According to RPBE, TlAgTe<sub>2</sub> (I-4m2, #119) has a lattice constant a of 3.651 Å and a unit-cell edge length c of 19.220 Å. Experiment gives it a = 3.92, c = 15.22 Å (diffraction).

At the PBE0 level, cubic CdF<sub>2</sub> shows a formation energy from the elements of -2.3 eV/atom. When it is measured, the formation enthalpy is -700.4 kJ/mol (298 K, fluorine bomb calorimetry).

According to r²SCANh, chalcopyrite AgGaSe<sub>2</sub> (I-42d, #122) (single point on the r2SCAN geometry) has a calculated lowest direct bandgap of 1.41 eV. As measured, AgGaSe2 (I-42d) has a band gap of 1.76 eV (single crystal, 295 K, optical absorption edge).

At the vdW-DF2 level, CdIn2S4 (Fd-3m) shows a mean atomic volume of 26 Å³/atom. Experiment gives CdIn2S4 (Fd-3m) a volume of 22.48 Å³/atom (diffraction).

According to AM05, C14 HfAl2 (P63/mmc) has a mean atomic volume of 17 Å³/atom.

At the r²SCAN+D4 level, monoclinic TaNi<sub>3</sub> shows a net magnetic moment μ of 0.0 μB/atom.

According to HSEsol, Ca(OH)2 (P-3m1) has a lattice constant a of 3.554 Å and a unit-cell edge length c of 4.801 Å. Experimentally, it has a = 3.59, c = 4.91 Å (CdI2 type).

At the MS2 level, PdPb<sub>2</sub> (I4/mcm, #140) shows a mean atomic volume of 23 Å³/atom. As measured, it has a volume of 22.95 Å³/atom (diffraction).

At the vdW-DF2 level, rock-salt RbF (Fm-3m, #225) shows a lattice constant a of 5.732 Å. Experimentally, it has a = 5.64 Å (298 K).

At the r²SCANh level, Pb<sub>3</sub>Bi<sub>2</sub>S<sub>6</sub> (Cmcm, #63) (remark: it relaxed far from the starting structure) shows a mean atomic volume of 26 Å³/atom. As measured, it has a volume of 25.89 Å³/atom (diffraction).

At the revPBE level, BaIn<sub>2</sub>O<sub>4</sub> (P2<sub>1</sub>/c, #14) shows a mean atomic volume of 16 Å³/atom. In the lab, it shows a volume of 14.68 Å³/atom (diffraction).

At the DFT-PBE level, PbB<sub>4</sub>O<sub>7</sub> (Pmn2<sub>1</sub>, #31) shows a unit cell dimension b of 4.501 Å and a unit-cell edge length c of 4.291 Å. When it is measured, a = 10.86, b = 4.463, c = 4.251 Å (293 K, diffraction, on the paper's own axes).

At the DFT-r2SCAN level, Hf3Ge2 (P4/mbm) shows a mean atomic volume of 19 Å³/atom.

At the DFT-r2SCAN level, orthorhombic GdAlO<sub>3</sub> shows a c<sub>33</sub> of 396 GPa, a c<sub>44</sub> of 147 GPa and a c<sub>66</sub> of 160 GPa.

At the PBE0 level, CeMoO<sub>4</sub>Cl (Pc, #7) shows a lattice constant a of 9.590 Å, a unit cell dimension b of 5.869 Å, a unit-cell edge length c of 7.897 Å and a crystallographic angle β of 90.06 degrees.

At the revPBE+D3 level, beta-LiAl (Fd-3m, #227) shows a formation energy from the elements of -0.2 eV/atom. Measurements on it find a formation enthalpy of -13 kcal/mol (298 K).

At the rev-vdW-DF2 level, hexagonal VB<sub>2</sub> shows a mean atomic volume of 8 Å³/atom. Experiment gives it a volume of 7.93 Å³/atom (295 K, diffraction).

According to HSE06+D3, hexagonal GeO<sub>2</sub> has a mean atomic volume of 13 Å³/atom. When it is measured, the volume is 13.53 Å³/atom (diffraction).

According to r²SCAN+D3, rock-salt HfN (Fm-3m) has a K<sub>0</sub> of 290 GPa. Measurements on it find a bulk modulus of 260 GPa.

According to DFT-PBEsol, tetragonal BiOBr has a highest zone-center phonon frequency with LO-TO splitting of 508 cm^-1.

At the vdW-DF-cx level, scheelite LiGdF<sub>4</sub> shows a calculated E<sub>g</sub> of 4.7 eV.

According to PBE0, B3KO9Zn4 (P2/c) has a calculated E<sub>g</sub> of 5.5 eV.

According to DFT-r2SCAN, rock-salt CsF (geometry: r2SCAN-rVV10) (remark: of the electrons alone, at long wavelengths) has an optical index n of 1.52 and a refractive index anisotropy (Δn) of 0.000. When CsF (Fm-3m) is measured, the refractive index is 1.48 (at 390 nm).

At the revPBE level, CsMnBr<sub>3</sub> (P6<sub>3</sub>/mmc, #194) shows an orientation-averaged shear modulus G of 2.70 GPa, a Young's modulus (isotropic average) of 7.28 GPa, an orientation-averaged Poisson's ratio of 0.350, a c<sub>11</sub> of 13.1 GPa, a c<sub>12</sub> of 4.9 GPa and a c<sub>13</sub> of 2.7 GPa.